{"formula": "MgZnO₂", "sg": "Pmmn", "xc": "rigid-ion Morse (force field)", "V/N [Å^3/atom]": 9.3}
{"formula": "HgZnSeTe", "sg": "R3m", "case": "+2% uniaxial strain along [11-20]", "xc": "Stillinger-Weber (force field)", "V/N [Å^3/atom]": 28.4}
{"formula": "Sc₃In₂N₅", "sg": "R3̄m", "case": "at 4 GPa", "xc": "PET-OMat-S (machine-learned potential)", "V/N [Å^3/atom]": 11.9}
{"formula": "Sr5Sb3O12", "sg": "P-1", "case": "+0.8% uniaxial strain along [010]", "xc": "MACE-MPA-0 (machine-learned potential)", "V/N [Å^3/atom]": 14.8}
{"formula": "Si₅C₃Ge₂", "sg": "R3m", "case": "+2% biaxial strain in the (0001) plane", "xc": "PET-OMAD-S (machine-learned potential)", "V/N [Å^3/atom]": 14.2}
{"formula": "Ag₂In", "sg": "P6₃/mmc", "xc": "optB88-vdW", "V/N [Å^3/atom]": 19.8}
{"formula": "Ti₂N₂O", "sg": "Cmc2₁", "case": "-4.5% uniaxial strain along [100]", "xc": "PBE", "V/N [Å^3/atom]": 16.6}
{"formula": "NaAgAs", "sg": "P6₃/mmc", "xc": "r2SCAN", "V/N [Å^3/atom]": 19.4}
{"formula": "Ti₄ZnSnC₂", "sg": "P6̄m2", "xc": "PET-OMat-S (machine-learned potential)", "V/N [Å^3/atom]": 14.5}
{"formula": "ZrN", "sg": "P63/mmc", "case": "started as wurtzite", "xc": "revPBE", "V/N [Å^3/atom]": 14.4, "observed": "ZrN (Fm-3m): volume = 11.99 Å³/atom (diffraction)"}
{"formula": "Ba3NP", "sg": "Pm-3m", "xc": "PBE+D3(BJ)", "V/N [Å^3/atom]": 31.8}
{"formula": "PbBi₂Te₄", "sg": "I4̄m2", "case": "at 3 GPa", "xc": "optB88-vdW", "V/N [Å^3/atom]": 35.0}
{"formula": "Al4TeSe2S", "sg": "P3m1", "case": "+0.75% biaxial strain in the (0001) plane", "xc": "CHGNet 0.3.0+D3(BJ) (machine-learned potential)", "V/N [Å^3/atom]": 23.8}
{"formula": "Mg3HgO4", "sg": "Cmmm", "xc": "MACE-MPA-0 (machine-learned potential)", "V/N [Å^3/atom]": 11.0}
{"formula": "Li₃Al₂", "sg": "R3̄m", "case": "+1.2% biaxial strain in the (11-20) plane", "xc": "r2SCAN", "V/N [Å^3/atom]": 16.4}
{"formula": "WGeSi", "sg": "I4mm", "case": "-1% biaxial strain in the (001) plane", "xc": "PBEsol", "V/N [Å^3/atom]": 13.9}
{"formula": "PbSn4Te5", "sg": "I4/mmm", "xc": "PBEsol", "V/N [Å^3/atom]": 31.4}
{"formula": "TiTaAl₆", "sg": "C2/m", "xc": "PET-OMat-S (machine-learned potential)", "V/N [Å^3/atom]": 15.9}
{"formula": "Li₂HfWO₆", "sg": "R3", "case": "+2.4% uniaxial strain along [0001]", "xc": "SevenNet-0 (machine-learned potential)", "V/N [Å^3/atom]": 11.2}
{"formula": "M'-YTaO₄", "case": "+1% biaxial strain in the (100) plane", "xc": "AM05", "V/N [Å^3/atom]": 12.3, "observed": "unstrained YTaO4 (P2/c): volume = 12.25 Å³/atom (diffraction)"}
{"formula": "ZnTe", "xc": "PBE+D3(BJ)", "V/N [Å^3/atom]": 29.3, "observed": "volume = 28.22 Å³/atom (diffraction)"}
{"formula": "AuCu₅Sn₆", "sg": "P3̄m1", "case": "at 2 GPa", "xc": "PBEsol", "V/N [Å^3/atom]": 18.6}
{"formula": "Mn₃Co₃S₈", "sg": "R3̄m", "case": "-1.2% biaxial strain in the (0001) plane", "xc": "MACE-MPA-0 (machine-learned potential)", "V/N [Å^3/atom]": 15.1}
{"formula": "CaCuO2", "sg": "P4/mmm", "case": "+3.6% biaxial strain in the (001) plane", "xc": "PBE", "V/N [Å^3/atom]": 12.9}
{"formula": "NbMoRu₆", "sg": "P4/mmm", "case": "+3% biaxial strain in the (001) plane", "xc": "r2SCAN", "V/N [Å^3/atom]": 14.7}
{"formula": "PdAu₃Sn", "sg": "P3m1", "case": "-1.5% biaxial strain in the (0001) plane", "xc": "PBE", "V/N [Å^3/atom]": 20.1}
{"formula": "Ag2BC2", "sg": "I4/mmm", "xc": "PBEsol", "V/N [Å^3/atom]": 12.2}
{"formula": "Ga₂AlN₃", "sg": "P3m1", "xc": "PET-MAD-S 1.6 (machine-learned potential)", "V/N [Å^3/atom]": 11.1}
{"formula": "R8 Si", "sg": "R-3", "case": "-1% biaxial strain in the (0001) plane", "xc": "SevenNet-0 (machine-learned potential)", "V/N [Å^3/atom]": 18.1, "observed": "unstrained Si (Fd-3m): volume = 20.02 Å³/atom (300 K, diffraction)"}
{"formula": "Ba₂AlNbO₆", "sg": "Fm3̄m", "xc": "PBEsol", "V/N [Å^3/atom]": 12.6}
{"formula": "MnFeGa₂F₁₀", "sg": "C2/m", "case": "-3% biaxial strain in the (001) plane", "xc": "PBE", "V/N [Å^3/atom]": 13.1}
{"formula": "Cd4N", "sg": "Pm-3m", "xc": "r²SCAN+rVV10", "V/N [Å^3/atom]": 19.3}